tetragonal gamma-lithium metaaluminate / HSE06@PBE / computed bandgap: 6.43 eV
orthorhombic Ge1 N2 Sn1 (010) surface in Ima2, 11.5 Å slab / PBEsol / specific surface energy: 1.20 J m-2
rhombohedral C2 Nb1 Ta1 in R-3m, neutral missing Nb atom, simulation box of 28 atoms / PBEsol / mean outward NN displacement Δr around the defect: 0.029 Å / largest displacement of a host atom: 0.098 Å
trigonal Ge7 Si5 in P3m1, neutral missing Ge atom (site 5 of 7), simulation box of 48 atoms / r²SCAN / mean outward NN displacement Δr around the defect: -0.241 Å / largest displacement of a host atom: 0.270 Å
vanadium dioxide(R), (100) face, 4.6 Å slab / PBE / electron work function: 5.53 eV [expt.: VO2 (P21/c): work function = 4.81 eV]
monoclinic Si (silicon) in C2/m / PBE / volume per atom: 21.2 A^3/atom [expt.: Si (Fd-3m): volume = 20.02 Å³/atom (298 K, diffraction)]
TiOsP in P31m, neutral Ti vacancy, 27-atom cell, from the pure elements / PBEsol / ΔE<sub>f</sub>: 2.20 eV
monoclinic Co1 In2 Na3 O6 (010) surface in C2/m, 4.7 Å slab / LDA / ionization energy: 3.84 eV
Al3In2P3Sb2 in Cm / MS2 (remark: doubtful: it includes the strain energy of another functional's geometry) / formation energy from the elements: -0.34 eV per atom
MgO (magnesia), (110) face, 14.9 Å slab / PBE0@PBE / computed bandgap: 4.50 eV [expt.: bulk MgO (rocksalt, Fm-3m): band gap = 7.67 eV (direct)]
GaP (gallium(III) phosphide) / r²SCAN / formation energy from the elements: -0.52 eV per atom [expt.: formation enthalpy = -100 kJ/mol (298 K, thermochemical tables)]
trigonal Ge2 Si1 in P3m1, neutral Si self-interstitial, in the silicon-rich limit, using a cell of 36 atoms / PBEsol (remark: doubtful: it includes the strain energy of another functional's geometry) / ΔE<sub>f</sub>: 3.20 eV
Hf2Zr3TaN6 in P3m1 / AM05 (remark: doubtful: it includes the strain energy of another functional's geometry) / formation energy from the elements: -1.90 eV per atom
rhombohedral S2 Sb2 Sn1 Te2 in R3m, 2D sheet, 1 monolayer / rev-vdW-DF2 / average nearest-neighbour interatomic distance: 2.885 Å / geometric thickness (center to center of the outermost atoms): 10.29 Å / unit-cell parameter a: 4.149 Å
tetragonal Ga1 N3 Sc2 (001) surface in I4/mmm, 6.6 Å slab / PBEsol / average nearest-neighbour interatomic distance: 2.098 Å / film thickness measured between the outermost atomic centers: 4.232 Å / minimum interatomic distance: 2.080 Å
GaAl2P2As in P3m1, (11-20) surface, 7.8 Å film / r²SCAN (remark: doubtful: it includes the strain energy of another functional's geometry) / specific surface energy: 0.90 J m-2
orthorhombic Al3 Ga1 Zr4 in Pmmm / r²SCAN / formation energy from the elements: -0.51 eV per atom
triclinic Mn3 Na2 O7 in P-1, N-on-O substitution (site 5 of 7), 1 out of 14 / PBE0 (remark: doubtful) / computed largest energy gap near the Fermi level: 2.386 eV / computed E<sub>LUMO</sub> − E<sub>HOMO</sub>: 2.386 eV / total spin moment m<sub>s</sub> of the cell: 17 μB / largest local spin magnetic moment μ<sub>spin</sub>: 2.967 μB
trigonal MgGeN<sub>2</sub> (magnesium germanium nitride) in P3m1 / HSE06 / computed direct band gap: 1.363 eV [expt.: MgGeN2 (Pna21): band gap = 4.28 eV (film, optical transmittance)]
rhombohedral Nb1 Re3 S4 Te4 in R3m, neutral missing Te atom (next to 3 Re), simulation box of 24 atoms / PBEsol / mean outward NN displacement Δr around the defect: 0.010 Å / largest displacement of a host atom: 0.065 Å
rock-salt indium(III) nitride (110) surface, 9.8 Å slab / LDA (remark: doubtful: it includes the strain energy of another functional's geometry) / specific surface energy: 1.79 J m-2
monoclinic Ge1 S2 Sn1 in Cm / PET-OMAD-S (machine-learned potential) / volume per atom: 21.5 A^3/atom
ZrTe2 in P-3m1, neutral Li interstitial, 27-atom cell / PBE+D3(BJ) / electronic DOS in a window of about ±0.4 eV centered on the Fermi energy: 0.354 states/eV per atom
S4 Se3 Te1 Ti4, 2D sheet / LDA (remark: doubtful) / ionization energy: 5.78 eV
hexagonal Mo1 S2 Se2 W1 in P-6m2, neutral S-on-W antisite, simulation box of 24 atoms / PBE / computed E<sub>LUMO</sub> − E<sub>HOMO</sub>: 0.217 eV
orthorhombic As1 In2 P1 in Pmm2, neutral missing P atom (site 3 of 3), 24-atom simulation cell, with respect to the elemental phases / SevenNet-l3i5 (machine-learned potential) / ΔE<sub>f</sub>: 1.91 eV
trigonal As1 Br1 Zr1 in P3m1, 2D sheet, 1 monolayer / vdW-DF-cx (remark: doubtful) / ionization energy: 6.15 eV
monoclinic Mg2 Se1 Te3 Zn2 in Pm / PBE+D3(BJ) / formation energy from the elements: -0.56 eV per atom
chalcopyrite InGaP2 in I-42d, (110) surface, 4.0 Å film / PBEsol / computed direct band gap: 1.960 eV [expt.: bulk Ga0.5In0.5P (alloy, F-43m): band gap = 1.9 eV (298 K, direct, random alloy (disordered Ga/In))]
monoclinic As4 Ni1 Pt1 in P2<sub>1</sub>/c, Sn-on-As substitution (next to 1 As, 2 Ni and 1 Pt), 1 out of 16 / PBE (remark: doubtful: it includes the strain energy of another functional's geometry) / substitution energy E<sub>sub</sub>: 0.60 eV
orthorhombic ZrO<sub>2</sub> (zirconium oxide) in Pnma, (010) face, 3.4 Å slab / PBEsol / electron affinity: 2.89 eV [expt.: ZrO2 (phase not stated): electron affinity = 2.07 eV]
GaAlNAs in P3m1 / PBE / formation energy from the elements: -0.23 eV per atom